Simulation summary

Q: What does DFT-r2SCAN give for OsSi2P4 [Cm]?
A: The enthalpy of formation is -0.4 eV/atom.

Task: estimate the DFT-r2SCAN result for NaHf12Ru10Bi4 [P4/mmm].
Answer: incompressibility 89 GPa

Q: What does DFT-r2SCAN give for Th2MoO4(AsO4)2 [C2/c]?
A: The mass density is 5.08 g/cm3, the ΔE vs. competing phases is 14 meV/atom and the E_coh per atom is 5.90 eV/atom.

Q: What does DFT-r2SCAN give for Rh2InSb [Fm-3m]?
A: The mass density is 10.82 g/cm3, the ΔE vs. competing phases is 255 meV/atom, the E_coh per atom is 4.23 eV/atom and the N(EF) is 0.79 per eV per atom.

Q: What does r2SCAN+rVV10 give for Ti2SiTe6 [P-31m]?
A: The total magnetic moment per atom is 0.0 μ_B/atom.

Task: estimate the DFT-HSE06 result for KLiMgTe2 [I-4m2].
Answer: theoretical bandgap energy 3.0 eV

Task: estimate the the study of a defect (r2SCAN, along one configuration coordinate) result for B replacing Si (BSi) in AlSi3C3N [P3m1].
Answer: acceptor-related photoluminescence bandwidth (room temperature) 0.61 eV and Huang-Rhys factor of the defect 15.3

Q: What does DFT-r2SCAN give for Lu2W3O12 [Pbcn] (remark: with most of the surface rearranged)?
A: The degree of elongation of the equilibrium particle shape is 1.07, the ECS flatness is 1.29, the dominant facet family's share of the equilibrium crystal shape (ECS) area is 40 %, the average surface energy of the equilibrium crystal shape is 0.55 J m⁻², the 5 nm particle formation energy is -2.736 eV/atom and the equilibrium morphology sphericity is 0.87.

Q: What does DFT-r2SCAN give for SrMg3Rh2 [P6/mmm]?
A: The theoretical bandgap energy is 0.0 eV.

Q: What does r2SCAN+rVV10 give for HfZr3TiTcSe12 [P1]?
A: The atomic volume is 24 Å^3/atom.

Q: What does DFT-r2SCAN give for CaUO4 [I4_1/amd] (treated as non-magnetic)?
A: The atomic volume is 12 Å^3/atom.

Task: estimate the r2SCAN+rVV10 result for zinc-blende HgTe (face: (1 0 0)).
Answer: area fraction of {100} facets in the Wulff shape 43 %

Task: estimate the r2SCANh result for Mg23SnMo8N32 [Cm].
Answer: theoretical band gap with SOC 2.02 eV, mass density 3.82 g/cm3 and ΔE vs. competing phases 37 meV/atom

Q: What does r2SCAN+rVV10 give for ZnAl4Se3 [Pmn21]?
A: The mass density is 3.57 g/cm3, the ΔE vs. competing phases is 292 meV/atom and the E_coh per atom is 3.44 eV/atom.

Q: What does r2SCAN+rVV10 give for BeP2O6 [C2/m]?
A: The mass density is 2.01 g/cm3, the ΔE vs. competing phases is 39 meV/atom and the E_coh per atom is 5.62 eV/atom.

Q: What does DFT-r2SCAN give for BaZrN2 [P4/nmm]?
A: The atomic volume is 18 Å^3/atom.

Q: What does DFT-r2SCAN give for V2CN [R-3m]?
A: The atomic volume is 9 Å^3/atom.

Task: estimate the r2SCAN+U result for Ce8Pt2ZrO20 [C2/m].
Answer: incompressibility 188 GPa

Task: estimate the r2SCAN+rVV10 result for Ba4PdSe3 [P-6m2].
Answer: mass density 5.24 g/cm3, ΔE vs. competing phases 54 meV/atom and E_coh per atom 4.56 eV/atom

Task: estimate the DFT-r2SCAN result for the (111) surface of Heusler Ni2MnSn [Fm-3m].
Answer: work function 3.8 eV

Task: estimate the DFT-r2SCAN result for Sc2TaAgC2 [P6_3/mmc].
Answer: shear modulus 68 GPa and elastic modulus (E) 174 GPa

Task: estimate the r2SCAN+rVV10 result for Zr6TaIn3C6Bi2 [P-3m1].
Answer: atomic volume 18 Å^3/atom

Q: What does DFT-r2SCAN give for the (11-20) surface of Al3CrO6 [R3] (remark: may be polar)?
A: The surface energy γ is 2.2 J m⁻².

Task: estimate the DFT-r2SCAN result for W3P [I-42m].
Answer: atomic volume 15 Å^3/atom

Q: What does DFT-r2SCAN give for ThRh2In [P6_3/mmc]?
A: The mass density is 11.29 g/cm3, the ΔE vs. competing phases is 51 meV/atom, the E_coh per atom is 5.61 eV/atom and the N(EF) is 0.68 per eV per atom.

Q: What does r2SCAN+rVV10 give for LiCdZn7GaSe8S2 [P2/m]?
A: The shear modulus is 21 GPa and the elastic modulus (E) is 55 GPa.

Q: What does DFT-HSE06 give for CdI2-type GeI2?
A: The theoretical bandgap energy is 2.6 eV.
In experiments on it, the band gap is 2.59 eV (optical measurement).

Q: What does DFT-r2SCAN give for the (111) surface of L12 Ni3Ge?
A: The surface energy γ is 1.8 J m⁻².

Q: What does DFT-r2SCAN give for CsAsF6 [R-3m]?
A: The atomic volume is 18 Å^3/atom.

Task: estimate the DFT-r2SCAN result for the (01-12) surface of K2BaO2 [P-3m1].
Answer: ionisation energy I at the semilocal level 2.65 eV and electron affinity at the semilocal level -0.10 eV

Task: estimate the the study of adsorption in HSE06+D4 (starting from r2SCAN's structures) result for the (101) surface of SrCa5Cd2O8 [Cmmm].
Answer: H* adsorption energy ΔE_ads (hybrid DFT, HSE06+D4) 0.32 eV

Task: estimate the DFT-r2SCAN result for ScTiN [Cmmm].
Answer: atomic volume 14 Å^3/atom